formula; space group; system; theory; remark; calculated VBM–CBM gap [eV]; expt.
CdGeN2; I-42d; -; HSE06 hybrid DFT; -; 2.11; -
SnGeSe2; Pm, #6; -0.75% uniaxial strain along [010]; HSE06@PBE; -; 1.01; -
Mg2Hg3Zn2Te7; R3m, #160; -; r2SCAN meta-GGA; -; 0.52; -
Ruddlesden-Popper Sr2TiO4; -; +1.5% biaxial strain in the (001) plane; r2SCANh; -; 3.14; unstrained Sr2TiO4 (Ruddlesden-Popper n=1 layered perovskite, tetragonal, I4/mmm): band gap = 3.33 eV (powder, UV-Vis diffuse reflectance)
NiCo2Ge2; P4/mbm, #127; at 10 GPa; LAK; -; 0.00; -
Mg2Ge2PSb3; C2; -; HSE06 hybrid DFT; -; 1.19; -
Ni3AuAl2; P6/mmm, #191; on the lattice of Ni3AuIn2; DFT (PBEsol); -; 0.00; -
K6Fe2O5; Cm, #8; -; HSE06 hybrid DFT; -; 2.70; -
C8H4P2; P2_1/c, #14; -; HSE06+D3; -; 2.76; -
Ba3MgTa2S9; P-3m1, #164; -; r2SCANh; -; 1.15; -
In4N3P; Cc, #9; -; SCAN; -; 0.00; -
KTlZn2Bi2; P-3m1, #164; -; r2SCAN-L; -; 0.00; -
Sb7AlN4P4; P3m1, #156; -; r2SCAN meta-GGA; doubtful: the gap is so narrow that the bands may be crossed or inverted; 0.10; -
Cu2B2S3Se; Pc; -; sX-LDA; -; 2.49; -
InAlO3; R3c; -1% biaxial strain in the (0001) plane; evGW@r2SCAN; -; 5.06; -
HfMn2Ni9; P4/mmm, #123; -; r2SCAN+rVV10; -; 0.00; -